DFT results

| formula | space group | case | method | remark | result | experiment |
|---|---|---|---|---|---|---|
| MgSn2Sb2 | P-3m1 | no spin | r2SCAN+rVV10 | - | D_calc 5.86 g cm⁻³; cohesive energy (E_coh) 2.95 eV atom⁻¹; DOS at E_F 0.208 per eV per atom | - |
| Al1 Cr1 In1 Mn1 Ti4 | R3m, no. 160 | - | r²SCAN | - | bulk modulus B_0 102 GPa | - |
| Sc3InSe4 (scandium indium selenide) | C2/m, no. 12 | - | r2SCAN+rVV10 | - | enthalpy of formation -1.7 eV atom⁻¹ | - |
| FePtTe3 (iron platinum telluride) | Pc, no. 7 | element: Fe | r²SCAN | - | site-to-site spread in ⁵⁷Fe isomer shift (δ_max − δ_min) 0.00 mm/s; ⁵⁷Fe quadrupole splitting 1.36 mm/s | - |
| BaAg2MnO6 (barium silver manganese oxide) | P-1, no. 2 | - | r²SCAN | - | volume per atom 15 Å3/atom | - |
| Pb2 Sb2 Te3 | R-3m, no. 166 | (01-15) surface plane | r2SCAN+rVV10 | - | work function φ 4.5 eV | - |
| Li2Ni5MnO8 (lithium nickel manganese oxide) | Immm, no. 71 | element: Li | r2SCAN+U | - | average lithium binding energy 3.63 eV; average potential vs. Li metal for complete Li removal 3.63 V; (V_filled − V_empty)/V_empty for Li insertion 1.5 %; energy above competing phases after complete Li removal 24 meV atom⁻¹; largest linear strain after removal of all lithium 2.5 % | - |
| F1 O4 Sr2 V1 | P21/c, no. 14 | - | r²SCAN | - | D_calc 3.77 g cm⁻³; decomposition energy ΔE_d (compound minus competing phases) 70 meV atom⁻¹; cohesive energy (E_coh) 5.85 eV atom⁻¹ | - |
| Ge1 O2 | P21/c, no. 14 | (101) surface plane | r²SCAN | - | surface formation energy 1.3 J/m^2 | - |
| PdP (palladium phosphide) | Pbca, no. 61 | - | the learned potential PET-MAD, at its own relaxed structure and not DFT's | - | V_0 (MLIP-relaxed structure) 15.70 Å3/atom; E_f (MLIP energies, MLIP-relaxed geometries) -0.380 eV atom⁻¹; ΔE_MLIP vs. competing phases (all phases MLIP-relaxed) 126 meV atom⁻¹ | - |
| Zr2WO7 (zirconium tungsten oxide) | Pc, no. 7 | - | r2SCAN+rVV10 | - | net magnetization 0.0 μB/atom | - |
| P1 S6 Sc1 Zr1 | C2/c, no. 15 | - | r2SCAN+rVV10 | - | enthalpy of formation -1.3 eV atom⁻¹ | - |
| TiV2O6 (titanium vanadium oxide) | Fdd2, no. 43 | - | r2SCAN+U | - | D_calc 4.07 g cm⁻³; decomposition energy ΔE_d (compound minus competing phases) 39 meV atom⁻¹ | - |
| NbMn4Si2 | P42/mnm | - | r²SCAN | - | bulk modulus B_0 131 GPa | - |
| NbMoSn2 intermetallic | P2/c, no. 13 | - | r²SCAN | - | D_calc 6.93 g cm⁻³; decomposition energy ΔE_d (compound minus competing phases) 70 meV atom⁻¹; cohesive energy (E_coh) 4.67 eV atom⁻¹; DOS at E_F 0.34 per eV per atom | - |
| Heusler Co2TiSn | Fm-3m, no. 225 | (111) surface plane | r²SCAN | - | work function φ 3.4 eV | - |
| Ag2HfO3 | Cm | - | r²SCAN | - | enthalpy of formation -1.9 eV atom⁻¹ | - |
| Ba2SrGe2 (barium strontium germanide) | Pnma, no. 62 | - | r²SCAN | - | calculated direct band gap 0.10 eV | - |
| YTh2MnC3 (yttrium thorium manganese carbide) | P4/mmm, no. 123 | - | r²SCAN | - | shear modulus μ 70 GPa; elastic modulus 176 GPa | - |
| CuMoO3 (copper molybdenum oxide) | R-3m, no. 166 | - | r2SCAN+U+rVV10 | - | shear modulus μ 24 GPa; elastic modulus 55 GPa | - |
| CaMg3Nb5 | Cm | - | r²SCAN | - | D_calc 4.89 g cm⁻³; decomposition energy ΔE_d (compound minus competing phases) 57 meV atom⁻¹ | - |
| Al3Sn2F17 (aluminum tin fluoride) | C2/c, no. 15 | - | r²SCAN | the crystal is unstable | reaction energy for F2 evolution 4.49 eV per molecule | - |
| CoZn2Sn intermetallic | P42/mnm, no. 136 | (101) surface plane, no spin | r2SCAN+rVV10 | - | surface formation energy 1.4 J/m^2 | - |
| rutile HfO2 | P42/mnm, no. 136 | - | r²SCAN | - | volume per atom 13 Å3/atom | HfO2 (P21/c): volume 11.53 Å³/atom (diffraction) |
| Zr3Mn2GaN (zirconium manganese gallium nitride) | Fd-3m, no. 227 | - | r²SCAN | - | net magnetization 0.0 μB/atom | - |
| Au2RuO3 (gold ruthenium oxide) | C2/m, no. 12 | - | r²SCAN | - | net magnetization 0.0 μB/atom | - |
| O6 Si1 Ti2 | I-4, no. 82 | - | r²SCAN | - | D_calc 3.17 g cm⁻³; decomposition energy ΔE_d (compound minus competing phases) 33 meV atom⁻¹; cohesive energy (E_coh) 6.65 eV atom⁻¹ | - |
| Pd8Pb | I4/mmm | - | r2SCAN with the coupling to phonons | - | r2SCAN Sommerfeld coefficient 32.74 mJ/(mol K²) | - |
| Ga2IrO5 (gallium iridium oxide) | C2/c, no. 15 | - | r²SCAN | - | volume per atom 10 Å3/atom | - |
| Li4Mn4CN2S | Pnc2 | - | r²SCAN | - | largest atom-resolved magnetic moment 2.96 Bohr magnetons; magnetisation μ_0M 0.00 T; energetic preference for ferromagnetism over the lowest-lying alternative ordering -159 meV per magnetic atom | - |
| KTiTe2 | R-3m | - | r²SCAN | - | volume per atom 30 Å3/atom | - |
| B2 Ni1 O6 Si1 | R-3, no. 148 | (10-14) surface plane | r²SCAN | - | valence band maximum below the vacuum level 7.2 eV | - |